Relaxed structures from a DFT study of interstitial Pd in BaTiO3 (P4mm)

They can include metastable forms and reference structures, such as a clean host or a free molecule. Learned potentials proposed many of the starting structures, and made any amorphous part.

A periodic cell (Ba12O36PdTi12, charge +4, net moment 2 μB), relaxed in DD-RSH-CAM with forces of up to 0.19 eV/Å left:
61
Lattice="-3.972 -7.944 -4.1134 3.972 -7.944 4.1134 -7.944 3.972 4.1134" pbc="T T T"
O -3.951 -9.92 -1.985
Pd -3.953 -7.967 -2.011
O -2.012 -7.981 -1.963
O -5.883 -7.947 -1.956
O -7.954 -5.941 -1.994
Ti -6.156 -5.769 -2.012
O -1.991 -3.971 -1.992
O -3.963 -6.034 -1.917
Ba -3.929 -11.868 -0.03
Ba -3.951 -3.967 0.016
Ba -8.026 -3.912 -0.02
O -5.924 -9.893 0.057
O -9.936 -5.962 0.111
O -5.947 -5.985 0.079
O -5.931 -1.983 0.141
O -1.982 -5.955 0.174
O -1.967 -1.946 0.214
O -1.972 -9.944 0.272
O -1.892 -13.969 0.356
Ba -3.909 -7.921 0.63
Ti -5.955 -9.915 1.849
Ti -9.841 -6.05 1.87
Ti -5.958 -5.837 1.945
Ti -5.916 -1.9 1.915
Ti -1.926 -9.95 2.025
Ti -1.806 -5.978 1.985
Ti -2.056 -2.169 1.977
Ti -9.758 -1.868 1.983
O 0.033 -9.958 2.135
O -6.011 -8.052 2.115
O -7.992 -5.978 2.076
O 0.022 -5.933 2.092
O -6.012 -4.004 2.072
O -1.959 -3.977 2.117
O 1.97 -3.99 2.056
O -7.945 -1.963 2.083
O -3.96 -2.012 2.105
O -5.931 -0.015 2.051
O -1.98 -11.897 2.194
O -3.996 -9.957 2.163
O -1.915 -7.908 2.196
O -4.093 -5.924 2.16
Ba -7.96 -7.985 4.007
Ba -7.98 -3.995 4.05
Ba -4.003 -4.007 4.01
Ba -7.929 0.067 4.038
Ba -3.987 -7.922 4.087
Ba 0.05 -7.93 4.059
O -5.989 -1.961 4.139
Ba -3.97 0.008 4.087
O -6.041 -5.994 4.194
O -1.937 -5.949 4.175
O -6.049 -9.949 4.355
Ti -5.943 -1.984 5.885
Ti -6.047 -5.971 5.953
Ti -2.018 -5.954 5.952
O -3.938 -6.003 6.092
O -6.01 -3.975 6.095
O -1.981 -3.995 6.116
O -4.033 -1.994 6.089
Ba -3.998 -3.989 7.652
